Calculated properties

Q: What does DFT (r2SCAN) give for the (010) surface of Ag2In2GeS6 (space group Cc)?
A: The surface energy per unit area is 0.5 J/m².

Q: What does DFT (r2SCAN) give for the (100) surface of sodium aluminum selenide NaAlSe2 (space group I4/mcm) (remark: on (100), nearest to Al and Se)?
A: The r²SCAN barrier height Eb for dissociative chemisorption of gaseous H2 is 1.999 eV and the r2SCAN transition-state energy for H2 dissociation is 2.00 eV.

Task: estimate the DFT (r2SCAN) result for the iron platinum nitride FePt7N16 (space group R-3).
Answer: modulus of rigidity (G) 193 GPa and Young's modulus of elasticity 478 GPa

Task: estimate the r²SCAN+rVV10 result for rhombohedral Sb (space group R-3m).
Answer: ΔHf 0.0 eV atom⁻¹
Experimentally, Sb (amorphous, IV explosive) has a formation enthalpy of 0.11 eV/atom (298 K).

Q: What does DFT (r2SCAN) give for ZnGaAsS (space group Pmn21)?
A: The density is 4.74 g/cm^3, the energy relative to competing phases is 38 meV/atom and the cohesive energy per atom is 3.20 eV atom⁻¹.

Task: estimate the DFT (r2SCAN) result for the (110) surface of chalcopyrite ZnGeSb2 (space group I-42d).
Answer: adsorption energy of the undissociated H2O molecule with the r²SCAN meta-GGA -0.63 eV

Task: estimate the an optimally tuned hybrid (PBE-based) result for the cesium strontium phosphide CsSrP (space group P4/nmm).
Answer: SR exact-exchange weight from optimal tuning 24.7 % and mean-square spread of the Wannier orbital chosen for optimal tuning 4.36 Å²

Task: estimate the r²SCAN+rVV10 result for the copper mercury indium selenide CuHg2InSe4 (space group Cm).
Answer: density 7.03 g/cm^3, energy relative to competing phases 32 meV/atom and cohesive energy per atom 2.75 eV atom⁻¹

Q: What does r²SCAN, against HSE06's band edges give for a Cu atom occupying a Ti lattice site in tetragonal BaTiO3 (space group P4mm)?
A: The deepest defect level measured from the nearest band edge is 1.17 eV.

Task: estimate the G0W0 from r²SCAN result for the sodium lutetium sulfide NaLuS2 (space group R-3m).
Answer: calculated smallest vertical QP gap minus fundamental QP gap (G₀W₀ without e–h interaction) 1.05 eV

Task: estimate the DFT (r2SCAN) result for Zr2Se3 (space group C2/m).
Answer: total magnetic moment per atom 0.0 μB per atom

Task: estimate the DFT (r2SCAN) result for the molybdenum sulfide MoS2 (space group P63/mmc).
Answer: modulus of rigidity (G) 29 GPa and Young's modulus of elasticity 71 GPa
When it is measured, the Young's modulus is 200 GPa (bulk, approximate).

Q: What does DFT (r2SCAN) give for C40 TiSi2?
A: The bulk modulus K is 151 GPa.
Experiment gives TiSi2 (Fddd) a bulk modulus of 148.9 GPa (single crystal, Hill average of Nakamura's measured elastic constants).

Q: What does DD-r²SCANH with spin-orbit coupling give for Sr3AlO4F (space group I4/mcm)?
A: The DD-r²SCANH Eg(min. direct) − Eg(fundamental) is 0.38 eV.

Q: What does DFT (r2SCAN) give for Zr2Co2In intermetallic (space group P4/mbm)?
A: The bulk modulus K is 123 GPa.

Q: What does r²SCANh give for the lanthanum bismuth scandium oxide LaBi17Sc6O36 (space group P1)?
A: The total magnetic moment per atom is 0.0 μB per atom.